Calculated properties

orthorhombic boron nitride in Fmm2, No. 42, applied [001]–[010] shear of +1.8%; r2SCAN+rVV10; computed minimum direct band gap 5.131 eV [experimental value: BN (hexagonal (h-BN), P63/mmc): smallest direct gap = 6.4 eV (film, 300 K, photocurrent spectroscopy)]
hexagonal ZrAuZn₄ in P6/mmm, No. 191; r2SCAN (remark: without LO-TO splitting); ω_max(Γ) 223 1/cm
tetragonal TiZrTa₂Si₂ in I4mm, No. 107; PBEsol; V/N 17 Å³/atom
tetragonal aluminum nitride in P4₂/mnm, No. 136; LDA; V/N 11 Å³/atom [experimental value: AlN (P63mc): volume = 10.43 Å³/atom (diffraction)]
orthorhombic SnGe in Cmc2₁, No. 36; PET-OMAD-S (machine-learned potential); formation energy per atom 0.2 eV/atom
MoCo in P4/mmm; r2SCAN; unit cell dimension a 2.625 Å; unit-cell parameter c 3.677 Å; density ρ 10.15 g/cm^3; mean NN distance 2.613 Å; smallest first-neighbour distance of molybdenum 2.613 Å; longest Mo–X distance (X = first-shell neighbor) 2.625 Å
monoclinic Zr₆Al₂GaC₃ in C2/m, No. 12; PBEsol; frequency of the lowest Γ-point optical mode (negative values denote imaginary frequencies) 90.07 1/cm
CaZrGeO5 in C2/c, +0.8% biaxial strain in the (001) plane; optB86b-vdW; computed bandgap energy 3.9 eV
ilmenite-type zinc metastannate, +3.6% strain along [0001], no Poisson relaxation; rigid-ion Morse (force field); frequency of the lowest Γ-point optical mode (negative values denote imaginary frequencies) 107.0 1/cm
tetragonal SrCu₂In₂ in I4/mmm, No. 139; HSE06; V/N 23 Å³/atom
hexagonal RbAuS in P-6m2, No. 187, constrained to the RbAgS lattice; r2SCAN; mean NN distance 2.857 Å; average distance from the Au site to its 3 nearest neighbors 2.525 Å
AlGa3Te6 in P1; HSE06 (remark: doubtful: it includes the strain energy of another functional's geometry); Al₂Te₃–Ga₂Te₃ mixing energy (Imm2 endmembers as reference) 0.373 meV/atom
Rb2SnZn2Te4 in C2/m; PBEsol; polycrystalline shear wave velocity 1.601 km/s; ΘD (elastic) 165.1 K
V3CuAg in Cmcm; PBEsol; V/N 13 Å³/atom
hexagonal TiMo₂GaC₂ in P6₃/mmc, No. 194, constrained to the TiMo₂AlC₂ lattice; r2SCAN+SOC; near-Fermi-level density of states (DOS, window half-width ≈ 0.4 eV) 0.419 states/eV per atom
TiGe3N4O2 in P1; PBEsol (remark: doubtful); me* 3.75 m0